DFT results

GGA-PBEsol predicts that monoclinic Ge2BiSb3Te8 [Cm] (+3% uniaxial strain along [010], other dimensions held) has an average nearest-neighbor distance ⟨d_NN⟩ of 2.976 angstrom, a shortest center-to-vertex distance in the Sb coordination polyhedron of 3.008 angstrom and a longest Sb–neighbour distance in the first coordination sphere of 3.295 angstrom.

DFT-LDA gives monoclinic Zn4Hg3MgS8 [Pm] (+1.5% uniaxial strain along [100]) a conduction-band effective mass of 0.09 m0.

GGA-PBE predicts that orthorhombic Ni7Pd [Pmmm] (+0.75% biaxial strain in the (001) plane) has a lattice constant a of 2.578 angstrom, a lattice parameter b of 3.542 angstrom, a c of 10.17 angstrom, a density ρ of 9.254 g/cm3, an average nearest-neighbor distance ⟨d_NN⟩ of 2.465 angstrom and a shortest center-to-vertex distance in the Ni coordination polyhedron of 2.446 angstrom.

vdW-DF-cx gives hexagonal TaFeSe4 [P-6m2] (spins ferromagnetic) a density of states N(E) averaged over approximately E_F ± 0.4 eV of 0.652 states/eV per atom, a spin polarisation in the vicinity of the Fermi level of -9.84 % and a maximum spin magnetic moment on a single atom of 1.856 μB.

GGA-PBEsol predicts that trigonal Ta2SrBa3O9 [P-3m1] (+0.8% biaxial strain in the (11-20) plane) has a strain energy of 1.040 meV per atom and a mean in-plane stress σ_∥ (positive = tensile) of 1.356 GPa.

In the lab, BaSrTi2O6 (alloy, Pm-3m) shows a smallest direct gap of 3.96 eV (film, optical transmittance). GW (G0W0 from PBE) gives tetragonal BST50 [P4/mmm] a calculated min. direct gap of 3.341 eV.

RPBE gives a sheet of MnBi2Te4 (+2% biaxial strain in its plane) a net magnetization of 0.7 μB/atom.

GGA-PBEsol predicts that monoclinic Sn2VTiS8 [C2/m] has a volume per atom of 21 Å3/atom.

HSE06@PBE gives Al2PAs [Cm] (-1.6% biaxial strain in the (001) plane) a calculated band-gap energy of 2.1 eV.

GGA-PBEsol predicts that cubic SnTlF3 [Pm-3m] (remark: doubtful; without LO-TO splitting) has a maximum zone-center phonon frequency (no LO-TO splitting) of 116 1/cm.

Experimentally, unstrained Fe0.5Ni0.5 (alloy, Fm-3m) has an ordered moment of 2.6 μB (for Fe, neutron diffraction and magnetometry). GGA-PBEsol gives tetrataenite (NiFe) (+1% biaxial strain in the (001) plane) a density of states N(E) averaged over approximately E_F ± 0.2 eV of 0.636 states/eV per atom, an average v_F of 4.572 10⁵ m/s, a spin polarisation in the vicinity of the Fermi level of -41.20 %, a maximum spin magnetic moment on a single atom of 2.593 μB and a mean in-plane stress σ_∥ (positive = tensile) of 2.803 GPa.

GGA-PBEsol predicts that B2 MoW [Pm-3m] has a density of states N(E) averaged over approximately E_F ± 0.2 eV of 0.517 states/eV per atom and an average v_F of 6.494 10⁵ m/s.

PET-OMAD-S (machine-learned potential) gives AuMg4As3 [P-6m2] (remark: without LO-TO splitting) a maximum zone-center phonon frequency (no LO-TO splitting) of 299 1/cm.

GGA-PBEsol predicts that trigonal Al2LuYO6 [P-3m1] has a lattice constant a of 3.397 angstrom, a c of 11.37 angstrom, a density ρ of 6.045 g/cm3, an average nearest-neighbor distance ⟨d_NN⟩ of 1.925 angstrom, a shortest center-to-vertex distance in the O coordination polyhedron of 1.814 angstrom and a longest O–neighbour distance in the first coordination sphere of 1.962 angstrom.

rev-vdW-DF2 predicts that cubic In2MoKF6 [Fm-3m] has a calculated band-gap energy of 0.2 eV.

HSE06@PBE predicts that CaB2PtO6 [R-3] has a calculated band-gap energy of 3.9 eV.

r²SCAN predicts that monoclinic Ti6Hf2CN3 [C2/m] (-4.5% uniaxial strain along [100], other dimensions held) has an average nearest-neighbor distance ⟨d_NN⟩ of 2.074 angstrom, a shortest center-to-vertex distance in the Ti coordination polyhedron of 2.050 angstrom and a longest Ti–neighbour distance in the first coordination sphere of 2.142 angstrom.

GGA-PBE gives monoclinic PdFeMn [Cm] a calculated band-gap energy of 0.0 eV.

r²SCAN gives tetragonal PNbS4 [I-4] (+2% biaxial strain in the (001) plane) a volume per atom of 26 Å3/atom.

As measured, MgBaTe2O7 (Ama2) has a volume of 14.04 Å³/atom (296 K, diffraction). r²SCAN gives orthorhombic MgBaTe2O7 [Ama2] a volume per atom of 14 Å3/atom.

GGA-PBEsol predicts that hexagonal GaNi4La [P-6m2] has a density ρ of 8.470 g/cm3, an average nearest-neighbor distance ⟨d_NN⟩ of 2.500 angstrom, a lattice constant a of 5.115 angstrom, a c of 3.837 angstrom and an average of the 6 shortest interatomic distances from the Ga site of 2.439 angstrom.

Measurements on MgSiO3 (Pbca) at ambient pressure find a volume of 10.40 Å³/atom (diffraction). rigid-ion Morse (force field) predicts that monoclinic magnesium metasilicate [Cm] (at 2.5 GPa) has a volume per atom of 10 Å3/atom.

PBE+D3(BJ) gives trigonal NbSeTe [P3m1] (+0.75% biaxial strain in the (0001) plane) a volume per atom of 23 Å3/atom.

rev-vdW-DF2 gives a sheet of PdNb2S6 (-1% biaxial strain in its plane) a work function φ of 5.8 eV.